Computed values

Compound  Symmetry  experimental value  Theory  Remark  Result
Na₂Sm₃O(BO₃)₃  Cm  -  HSE06  4f levels left out  calculated Eg^dir 4.99 eV
Zn₄GaPS₄  I4̄  -  HSE06  -  calculated Eg^dir 2.80 eV
K₂ZrF₆  P6̄2m  -  HSE06  -  calculated Eg^dir 9.03 eV
Cs₂AgAlI₆  Fm3̄m  -  HSE06  -  calculated Eg^dir 0.81 eV
α-SnO  -  smallest direct gap = 2.27 eV  HSE06  -  calculated Eg^dir 2.71 eV
IO2F  Cc  -  HSE06  -  calculated Eg^dir 4.18 eV
CuZrTaS5  P21/m  -  HSE06  -  calculated Eg^dir 0.85 eV
Pb₄OSe₃  P2₁/m  -  HSE06  -  calculated Eg^dir 1.02 eV
NaTlF4  I41/amd  -  HSE06  -  calculated Eg^dir 4.09 eV
Ag2CuTaS4  P-42m  -  HSE06  -  calculated Eg^dir 3.30 eV
Ba₂UN₂S₂  I4/mmm  -  HSE06  -  calculated Eg^dir 1.29 eV
Na₃O(NO₂)  Cmm2  -  HSE06  -  calculated Eg^dir 2.43 eV
LiYSnBr6  P312  -  HSE06+D3  -  calculated Eg^dir 3.80 eV; density 4.30 g/cm3; E_compound − E_competing phases 20 meV atom⁻¹
HfSeS₂  Pm  -  HSE06  -  calculated Eg^dir 1.39 eV
SrPtH₄  P4/mmm  -  HSE06  -  calculated Eg^dir 1.05 eV
delafossite AgInO2  R-3m  smallest direct gap = 3.0 eV (3-layer polytype, powder, diffuse reflectance)  HSE06  -  calculated Eg^dir 2.54 eV; density 7.14 g/cm3; E_compound − E_competing phases -30 meV atom⁻¹